Calculated properties

* rock-salt HfN (Fm-3m), +1.2% biaxial strain in the (110) plane: r2SCAN atomic volume 11.8 Å³ per atom [experiment: unstrained HfN (Fm-3m): volume 11.53 Å³/atom (diffraction)]
* YAuGe (P63mc): PBEsol atomic volume 20.3 Å³ per atom [experiment: volume 20.52 Å³/atom (diffraction)]
* antifluorite Na2O, at 5 gigapascals: PET-OMAD-S (machine-learned potential) atomic volume 13.0 Å³ per atom [experiment: Na2O (Fm-3m) at ambient pressure: volume 14.25 Å³/atom (diffraction)]
* W2Nb (P-3m1): PBEsol atomic volume 16.2 Å³ per atom
* Ca2N (R-3m): r2SCAN atomic volume 24.0 Å³ per atom [experiment: volume 24.02 Å³/atom (298 K, diffraction)]
* blue gold (AuIn2), under biaxial strain of -0.8% in the (001) plane: PET-OMat-S (machine-learned potential) atomic volume 24.3 Å³ per atom [experiment: unstrained AuIn2 (Fm-3m): volume 22.91 Å³/atom (diffraction)]
* Hf2ZrCN2 (P-3m1): PBEsol atomic volume 11.8 Å³ per atom
* C54 TiSi2 (Fddd), uniaxial strain ∥ [010]: +0.75%: LDA atomic volume 13.6 Å³ per atom [experiment: unstrained TiSi2 (Fddd): volume 14.14 Å³/atom (diffraction)]
* zincblende ZnO: WC atomic volume 11.7 Å³ per atom [experiment: ZnO (P63mc): volume 11.90 Å³/atom (293 K, diffraction)]
* Al (Fm-3m), at 3 GPa: PET-OMAD-S (machine-learned potential) atomic volume 15.6 Å³ per atom [experiment: Al (Fm-3m) at ambient pressure: volume 16.41 Å³/atom (diffraction)]
* GaInN2 (P3m1): SCAN atomic volume 13.4 Å³ per atom
* zincblende InP (F-43m), at 1 gigapascals: GFN1-xTB (tight binding) atomic volume 26.3 Å³ per atom [experiment: InP (F-43m) at ambient pressure: volume 25.27 Å³/atom (diffraction)]
* γ-VH2 (Fm-3m): LDA atomic volume 5.9 Å³ per atom [experiment: volume 6.49 Å³/atom (diffraction)]
* CaGe (Cmcm): PBE atomic volume 25.0 Å³ per atom
* cooperite (PtS): GFN1-xTB (tight binding) (remark: doubtful: it relaxed to a cell whose proportions differ from the given one's by over 8%) atomic volume 18.6 Å³ per atom [experiment: volume 18.36 Å³/atom (diffraction)]
* rock-salt PbSe (Fm-3m): LDA atomic volume 27.7 Å³ per atom [experiment: volume 28.67 Å³/atom (298 K, diffraction)]
* layered LiRhO2: PBE atomic volume 9.7 Å³ per atom
* zinc-blende ZnS (F-43m): optB88-vdW atomic volume 20.0 Å³ per atom [experiment: volume 19.78 Å³/atom (diffraction)]
* Li3As (P63/mmc): PET-OMat-S (machine-learned potential) atomic volume 16.1 Å³ per atom [experiment: volume 16.27 Å³/atom (diffraction)]
* BeSO4 (I-4): SevenNet-0 (machine-learned potential) atomic volume 12.2 Å³ per atom [experiment: volume 11.59 Å³/atom (diffraction)]
* SiGe (P-3m1), uniaxial strain ∥ [0001]: +1.2%: GFN1-xTB (tight binding) atomic volume 23.2 Å³ per atom
* beta-SrSi2 (I41/amd): PBE atomic volume 23.0 Å³ per atom [experiment: volume 22.63 Å³/atom (diffraction)]
* B3As2Sb (P3m1): PBEsol atomic volume 15.0 Å³ per atom
* chalcopyrite CuGaSe2 (I-42d): PBEsol atomic volume 21.5 Å³ per atom [experiment: volume 21.76 Å³/atom (293 K, diffraction)]
* Cs2AgYCl6 (Fm-3m): MACE-MPA-0 (machine-learned potential) atomic volume 32.2 Å³ per atom
* A15 V3Sn (Pm-3n): PET-MAD-S 1.6 (machine-learned potential) atomic volume 15.0 Å³ per atom [experiment: volume 15.35 Å³/atom (diffraction)]
* L10 NiCu: PBEsol atomic volume 10.7 Å³ per atom
* c-BAs, uniaxial strain ∥ [111]: +1.2%: PBE+D3 atomic volume 13.9 Å³ per atom [experiment: unstrained BAs (F-43m): volume 13.63 Å³/atom (diffraction)]
* MgAu2 (Fd-3m): PW91 atomic volume 19.9 Å³ per atom
* Lu (P63/mmc), under biaxial strain of +2% in the (0001) plane: PBE atomic volume 29.9 Å³ per atom [experiment: unstrained Lu (P63/mmc): volume 29.69 Å³/atom (diffraction)]
* In3BN4 (P-43m): PET-OMAD-S (machine-learned potential) atomic volume 12.4 Å³ per atom
* fluorite-type AuGa2, uniaxial strain ∥ [001]: +3%: PBE+D4 atomic volume 19.0 Å³ per atom [experiment: unstrained AuGa2 (Fm-3m): volume 18.57 Å³/atom (diffraction)]